At the optB88-vdW level, Sr2IrCoO6 [I4/m] shows a N(E) within ~0.2 eV of EF of 0.565 states/eV per atom, a spin polarization around the Fermi energy of -39.11 % and a maximum local spin moment of 2.730 μ_B.
According to PBEsol, Li [Im-3m] has a N(E) within ~0.2 eV of EF of 0.481 states/eV per atom, an average Fermi velocity of 8.371 10⁵ m/s, an isotropically averaged Drude plasma energy of 6.708 eV and a direction-averaged resistivity scaling figure of merit (ρ0λ) of 9.449 10⁻¹⁶ Ω m². When it is measured, the plasma energy is 6.4 eV (Drude fit to optical data).
According to LDA, ScVAs3I3 [Pm] (-2.4% biaxial strain in the (001) plane) has a N(E) within ~0.2 eV of EF of 0.526 states/eV per atom, a spin polarization around the Fermi energy of 67.64 % and a maximum local spin moment of 2.373 μ_B.
At the PBEsol level, CN3Nb2Ti2 [Cmmm] shows a N(E) within ~0.2 eV of EF of 0.395 states/eV per atom.
According to PBEsol, IrNb [P4/mmm] has a N(E) within ~0.2 eV of EF of 0.803 states/eV per atom, an average Fermi velocity of 6.271 10⁵ m/s, an isotropically averaged Drude plasma energy of 7.963 eV, a free-carrier plasma energy in the ab plane of 8.008 eV, an intraband plasma frequency ωp (E ∥ c) of 7.874 eV and a direction-averaged resistivity scaling figure of merit (ρ0λ) of 5.699 10⁻¹⁶ Ω m².
According to optB88-vdW, CoFe3NiPd [P4mm] has a N(E) within ~0.2 eV of EF of 1.109 states/eV per atom, a spin polarization around the Fermi energy of -73.42 % and a maximum local spin moment of 2.936 μ_B.
At the LAK level, C4Cr5V [P-3m1] shows a N(E) within ~0.2 eV of EF of 0.793 states/eV per atom.
According to PBE, θ-NTa has a N(E) within ~0.2 eV of EF of 0.034 states/eV per atom.
According to vdW-DF-C09, Al3Cu2Ni [Fmm2] has a N(E) within ~0.2 eV of EF of 0.441 states/eV per atom.
At the r2SCAN+SOC level, GePb2Pd3 [R-3m] shows a N(E) within ~0.2 eV of EF of 0.480 states/eV per atom.
At the PBEsol level, AuO2Sb [R-3m] (5 GPa) (remark: doubtful) shows a N(E) within ~0.2 eV of EF of 0.088 states/eV per atom.
At the PBEsol level, AgAuIn2Pd2 [P3m1] shows a N(E) within ~0.2 eV of EF of 0.387 states/eV per atom.